With HSE06, we obtain for a (100) slab of RuK2Cl4Br2 (space group I4/mmm, tetragonal) (slab thickness = 10.4 Å) a maximum local spin moment of 1.562 μ_B. Calculations on the (010) orthorhombic GdF$_{3}$ surface (10.4 Å thick layer) with r2SCAN yield a maximum local spin moment of 6.941 μ_B. With HSE06, we obtain for rhombohedral lutetium ruthenium oxide (Lu$_{6}$RuO$_{12}$) (space group R-3, no. 148) a maximum local spin moment of 1.591 μ_B. With r2SCAN, we obtain for the (11-20) surface of rhombohedral cobalt osmium fluoride (CoOsF$_{6}$) (space group R-3, no. 148) (13.0 Å thick layer) a maximum local spin moment of 2.700 μ_B. With BEEF-vdW, we obtain for TiNbVSn (space group F-43m) (remark: doubtful: the moment doesn't fit the electron count, so bands are partly filled on this k-mesh) a maximum local spin moment of 1.152 μ_B. With r2SCAN, we obtain for a neutral arsenic vacancy (VAs) (site 1 of 4) in rhombohedral ordered In$_{0.5}$Ga$_{0.5}$As (space group R3, no. 146) (32 atoms per supercell) a maximum local spin moment of 0.072 μ_B. Calculations on monoclinic Fe$_{2}$P$_{2}$O$_{7}$ (space group C2/m, no. 12) with PBEsol yield a maximum local spin moment of 3.602 μ_B. With N12, we obtain for hexagonal lanthanum chromium aluminum sulfide (La$_{3}$CrAlS$_{7}$) (space group P6$_{3}$, no. 173) (remark: doubtful: the moment doesn't fit the electron count, so bands are partly filled on this k-mesh) a maximum local spin moment of 3.168 μ_B. Calculations on the (010) surface of orthorhombic potassium gold cobalt oxide (K$_{2}$AuCoO$_{4}$) (space group Amm2, no. 38) (11.1 Å thick layer) with HISS yield a maximum local spin moment of 1.784 μ_B. With rVV10+SOC, we obtain for an atomically thin sheet of tetragonal NpOI (space group P4/nmm, no. 129) (2-layer-thick film) a maximum local spin moment of 3.604 μ_B and a magnitude of the largest atomic orbital magnetic moment of 2.891 μ_B. Calculations on orthorhombic molybdenum thallium oxide (MoTlO$_{4}$) (space group Cmmm, no. 65) with HSE06 yield a maximum local spin moment of 0.908 μ_B. With BEEF-vdW, we obtain for a sheet of UNI (space group P4/nmm) (1 layer) a maximum local spin moment of 2.004 μ_B. Calculations on substitutional oxygen on the arsenic site (OAs) (site 2 of 3) in rhombohedral In$_{6}$PAs$_{5}$ (space group R3, no. 146) (1 out of 20) with HISS yield a maximum local spin moment of 0.032 μ_B. Calculations on Ca2MnI6 (space group P-31m) with SOGGA yield a maximum local spin moment of 4.373 μ_B. Calculations on TmC3O6H3 (space group R3m, rhombohedral) with HSE06 yield a maximum local spin moment of 1.988 μ_B. With r2SCAN, we obtain for a neutral vanadium-on-strontium antisite in monoclinic strontium silver vanadium oxide (SrAgVO$_{4}$) (space group P2$_{1}$/m, no. 11) (28 atoms per supercell) a maximum local spin moment of 1.596 μ_B. With r2SCAN, we obtain for the (110) tetragonal Ru-Co-Al compound RuCo$_{2}$Al$_{3}$ surface (space group P4/mmm, no. 123) (4.1 Å thick layer) (remark: doubtful) a maximum local spin moment of 1.515 μ_B. Calculations on the (101) tetragonal PrZnSbO surface (space group P4/nmm, no. 129) (3.7 Å thick layer) with PBEsol yield a maximum local spin moment of 1.913 μ_B. With r2SCAN, we obtain for trigonal copper rhodium fluoride (CuRhF$_{6}$) (space group P-31c, no. 163) a maximum local spin moment of 0.999 μ_B. With TASK, we obtain for the (010) surface of orthorhombic calcium vanadium oxide (Ca$_{2}$VO$_{4}$) (space group Pbam, no. 55) (4.6 Å thick layer) a maximum local spin moment of 1.156 μ_B. Calculations on tetragonal KNaGdTaO$_{5}$ (space group P4/nmm, no. 129) with r2SCAN yield a maximum local spin moment of 6.944 μ_B. Calculations on a neutral iridium vacancy (VIr) in monoclinic potassium iridium oxide (K$_{2}$IrO$_{4}$) (space group C2/m, no. 12) (28 atoms per supercell) with PBEsol (remark: doubtful: differences from other cells or methods may come from unequal k-meshes, smearings or other settings) yield a maximum local spin moment of 0.908 μ_B. Calculations on hexagonal Gd$_{2}$O$_{3}$ (space group P-3m1, no. 164) with LDA yield a maximum local spin moment of 6.870 μ_B. With HSE06, we obtain for monoclinic SrCoTeO$_{5}$ (space group C2/c, no. 15) a maximum local spin moment of 2.600 μ_B. With PBEsol, we obtain for the (001) surface of monoclinic cobalt vanadium oxide (CoVO$_{4}$) (space group C2/m, no. 12) (5.9 Å thick layer) a maximum local spin moment of 1.534 μ_B. Calculations on rhombohedral BiFeO$_{3}$ (space group R3c, no. 161) with LDA yield a maximum local spin moment of 3.834 μ_B. In the lab, it shows an ordered moment of 4.11 μB (rhombohedrally distorted perovskite, single crystal, for Fe). Calculations on substitutional rhenium on the lithium site (ReLi) in antifluorite Li$_{2}$O (1 out of 32) with PBEsol (remark: doubtful) yield a maximum local spin moment of 1.742 μ_B. Calculations on monoclinic manganese palladium oxide (MnPdO$_{4}$) (space group C2/m, no. 12) with rVV10 (remark: not the ground state) yield a maximum local spin moment of 2.588 μ_B. With r2SCAN, we obtain for triclinic titanium vanadium oxide (TiV$_{7}$O$_{16}$) (space group P1, no. 1) (remark: doubtful) a maximum local spin moment of 0.898 μ_B. Calculations on rhombohedral lanthanum iridium oxide (La$_{6}$IrO$_{12}$) (space group R-3, no. 148) with r²SCAN+D3(BJ) yield a maximum local spin moment of 1.396 μ_B. Calculations on the (100) surface of orthorhombic strontium gadolinium oxide (Sr$_{2}$GdO$_{4}$) (space group Pbam, no. 55) (12.2 Å thick layer) with HSE06 yield a maximum local spin moment of 6.837 μ_B. Calculations on KNaOsCl6 (space group P312) with PBEsol yield a maximum local spin moment of 1.214 μ_B.